LaCoGe3 (I4mm): theory against experiment

Lattice constant c. Calculations give 9.704 Å with HSEsol, 9.788 Å with hybrid DFT (HSE06), 9.813 Å with PBE+D3, 9.777 Å with DFT (PBEsol), 9.846 Å with DFT (r2SCAN), 9.934 Å with DFT (PBE), 10.15 Å with BLYP, 9.996 Å with revPBE, 9.808 Å with PBE0, 10.02 Å with rVV10, 9.958 Å with BEEF-vdW, 9.756 Å with revTPSS, 9.796 Å with r2SCAN+D3 and 9.684 Å with DFT-LDA. Measurements give 9.872 Å (tetragonal BaNiSn3 type, 300 K, powder X-ray diffraction) and 9.868 Å (diffraction).

Volume. Calculations give 18.4 Å³/atom with r2SCAN0, 18.06 Å³/atom with MS2, 17.69 Å³/atom with DFT-LDA, 18.62 Å³/atom with rev-vdW-DF2, 18.32 Å³/atom with hybrid DFT (HSE06), 18.11 Å³/atom with DFT (PBEsol), 18.57 Å³/atom with DFT (r2SCAN), 18 Å³/atom with revPBE+D3, 18.93 Å³/atom with DFT (PBE), 18.25 Å³/atom with PBE+D3, 18.28 Å³/atom with PBE0, 18.9 Å³/atom with SevenNet-l3i5 (machine-learned potential), 18.34 Å³/atom with MS-B86bl and 18.07 Å³/atom with HISS. Experiment gives 18.67 Å³/atom (diffraction).

Band gap. Calculations give 0.00 eV with mBEEF, 0.00 eV with DFT-LDA, 0.00 eV with optB86b-vdW+U+SOC, 0.00 eV with DFT (PBEsol), 0.00 eV with PBEsol+DMFT, 0.00 eV with LAK, 0.00 eV with DFT (PBE), 0.00 eV with HSE03, 0.00 eV with r2SCAN-L, 0.00 eV with MS-B86bl, 0.00 eV with hybrid DFT (HSE06), 0.00 eV with DFT (r2SCAN), 0.00 eV with rSCAN and 0.00 eV with WC. Measurements give 0 eV (a metal, no gap).